Computed values

At the r²SCAN level, TiV₇ in R-3m, No. 166 shows a density of 5.96 g/cm³, an energy above competing phases of 28 meV/atom, a cohesive energy of 4.65 eV/atom and a states at Fermi level of 1.36 per eV per atom. At the r2SCAN+rVV10 level, stannite Cu₂BeSnS₄ shows a net magnetic moment of 0.00 μB/atom. According to r²SCAN, the (116) face of YFe₂Si₂ in I4/mmm, No. 139 has a work function of 3.99 eV. According to r²SCAN, the (301) surface of Sr2YCu2GaO7 in Ima2 (remark: may be polar) has a surface energy of 1.32 J/m2. At the r²SCAN level, Sc₂Fe in P-1, No. 2 shows a bulk modulus of 69 GPa. According to r²SCAN, Bi₃ScO₆ in Ia-3, No. 206 has a volume of 15.8 Å³/atom. At the r²SCAN level, Li₂SrSiSe₄ in I-42m, No. 121 shows a bulk modulus of 39 GPa. At the r2SCAN+rVV10 level, the (10-17) surface of Ge3Te4 in R-3m shows a surface energy of 0.31 J/m2. At the r²SCAN level, Ba₃Ni₂O₆ in I4/mmm, No. 139 (remark: the magnetic order is undecided) shows a net magnetic moment of 0.00 μB/atom. According to HSE06, NaBaTeF in P4/nmm, No. 129 has a theoretical least direct gap of 3.55 eV. Experiment gives Y1.5In0.5O3 (alloy, Ia-3) a band gap of 4.7 eV (film, UV-vis transmission). According to HSE06, Y₃InO₆ in Ia-3, No. 206 has a theoretical band gap of 3.99 eV. At the r²SCAN level, the (111) surface of FeBeB in Cmcm shows a work function of 5.29 eV. At the r²SCAN level, the (100) face of Ag₃Hf₂F₁₄ in C2/m, No. 12 shows a surface energy of 0.37 J/m2. According to r²SCAN, HfTiZnN in Cmcm, No. 63 has a shear modulus of 114 GPa and a Young's modulus of 280 GPa. At the PBEsol+DMFT at 600 K, paramagnetic level, Ba₃Nb₅O₁₅ in P4/mbm, No. 127 shows a mass enhancement by DMFT of 1.08, an electronic heat capacity coefficient γ by DMFT, per formula unit of 8.0 mJ/(mol K²), an instantaneous local moment by DMFT of 1.378 μB, a lasting local moment by DMFT of 0.10 μB and a paramagnet's gap by DMFT of 0.0 eV. According to r²SCAN, the (511) face of LaNiGe₃ in Cmmm, No. 65 (non-spin-polarized) has a work function of 3.95 eV.